Within DFT-LDA, KFeHf2O6 [Amm2] is found to have a magnetization M of 0.50 μB per atom.

Measurements on La2O3 (C-form, Ia-3) find an optical gap of 5.6 eV (film, onset of strong absorption, UV absorption edge). Within GW (G₀W₀@PBE), La2O3 (lanthanum sesquioxide) [P-3m1, no. 164] is found to have a calculated direct band gap of 5.470 eV.

Within BLYP, rock-salt ScS [Fm-3m] (-1.5% biaxial strain in the (110) plane) is found to have a frequency of the lowest Γ-point optical mode (negative values denote imaginary frequencies) of 267.7 cm-1.

ordered Ga0.5Al0.5Sb [C2/m, no. 12] was studied in DFT (PBE) (remark: doubtful: the k-mesh, or the interpolation on it, may be too coarse), where its average DOS within approximately ±0.2 eV of the Fermi level equals 0.362 states/eV per atom and its average Fermi velocity equals 9.311 10⁵ m/s.

Within LAK, Au4In7Sb (gold indium antimonide) [Amm2, no. 38] (external pressure of 4 GPa) is found to have an average DOS within approximately ±0.4 eV of the Fermi level of 0.312 states/eV per atom.

LiSbSe2 [Cm, no. 8] was studied in DFT (PBEsol) (remark: doubtful: the gap is so narrow that the bands may be crossed or inverted), where its calculated bandgap equals 0.07 eV.

Within RPBE, NiSi2 (nickel disilicide) [Fm-3m, no. 225] (remark: without LO-TO splitting) is found to have a top zone-centre optical mode of 309 cm-1.

Experimentally, unstrained Mn3Pt (Pm-3m) has a volume of 14.08 Å³/atom (diffraction). Within SevenNet-0 (machine-learned potential), Mn3Pt [P-4m2] (-2.25% biaxial strain in the (001) plane) (remark: doubtful) is found to have an atomic volume of 12.6 Å³ per atom.

As measured, SiC (2H wurtzite, P63mc) has a density of 3.2 g/cm³ (single crystal, X-ray density, X-ray diffraction). rock-salt carborundum was studied in DFT (PBE), where its density equals 3.988 g/cm³, its ⟨dNN⟩ equals 2.029 Å, its cell length a equals 4.057 Å and its shortest interatomic distance involving Si equals 2.029 Å.

ScInB2S6 [R-3, no. 148] was studied in PET-OMat-S+D3(BJ) (machine-learned potential), where its bulk modulus equals 76 GPa.

Within DFT (PBE), ordered Zr0.75Hf0.25O2 [P-4m2, no. 115] (under biaxial strain of +2.25% in the (001) plane) is found to have an atomic volume of 11.8 Å³ per atom.

In the lab, Cs2CuF6 (Fm-3m) shows a = 8.876 Å (K2PtCl6 type). Cs2CuF6 (cesium copper fluoride) [Fm-3m, no. 225] was studied in DFT (PBEsol), where its cell length a equals 8.851 Å, its density equals 4.248 g/cm³, its ⟨dNN⟩ equals 2.131 Å, its distance from fluorine to the closest atom in its first coordination shell equals 1.840 Å and its distance from fluorine to the furthest atom in its first coordination sphere equals 1.840 Å.

As measured, BiTaO4 (phase not stated) has a density of 9.149 g/cm³ (from XRD lattice parameters). Within DFT (PBEsol), BiTaO4 (bismuth orthotantalate) [I41/amd, no. 141] is found to have a density of 8.040 g/cm³, a ⟨dNN⟩ of 1.938 Å, a cell length a of 7.449 Å, a lattice constant c of 6.758 Å and a shortest interatomic distance involving Bi of 2.362 Å.

Within DFT (PBEsol), Pb2ZrTiO6 (lead zirconate titanate 50/50) [Pmm2, no. 25] (remark: without LO-TO splitting) is found to have a top zone-centre optical mode of 714 cm-1.

Experiment gives Bi4PbTe7 (P-3m1) a band gap of 0.2 eV. kochkarite (Bi4PbTe7) was studied in revPBE+D3, where its calculated direct band gap equals 0.354 eV.

Within DFT (PBE), ordered AlAs0.5Sb0.5 [R3m, no. 160] (under biaxial strain of +1% in the (11-20) plane) (remark: without LO-TO splitting) is found to have a top zone-centre optical mode of 339 cm-1.

Ti2W2RuCu3 intermetallic [I4mm, no. 107] was studied in DFT (PBE), where its density equals 10.80 g/cm³, its ⟨dNN⟩ equals 2.591 Å, its cell length a equals 4.448 Å, its lattice constant c equals 11.74 Å and its average nearest-neighbor distance at the 14-coordinate Ru site equals 2.829 Å.

Within DFT (PBE), ordered ZnTe0.5Se0.5 [P-4m2, no. 115] is found to have an atomic volume of 26.5 Å³ per atom.

Within rVV10, CrCl3 [P3212] (remark: without LO-TO splitting) is found to have a top zone-centre optical mode of 369 cm-1.

Within PBE+U, Cr3AsO7 [R3m, no. 160] is found to have a largest local spin magnetic moment μ_spin of 2.980 μ_B.

Within DFT-LDA, TaNbCN [Pmm2] (on the lattice of TaWCN) is found to have an average DOS within approximately ±0.2 eV of the Fermi level of 0.514 states/eV per atom and an average Fermi velocity of 3.860 10⁵ m/s.

Li3SbO4 (lithium orthoantimonate) [Pmn21, no. 31] was studied in PET-OMAD-S (machine-learned potential), where its frequency of the lowest Γ-point optical mode (negative values denote imaginary frequencies) equals 94.92 cm-1.

ordered Sn0.5Si0.5O2 [P2, no. 3] (under biaxial strain of +2.4% in the (010) plane) was studied in DFT-LDA, where its calculated bandgap equals 1.96 eV.

Within DFT (PBE), MoTaAs3 [C2/m] (-0.5% uniaxial strain along [100]) is found to have a distance from molybdenum to the furthest atom in its first coordination sphere of 2.627 Å and an average transverse strain of 0.154 %.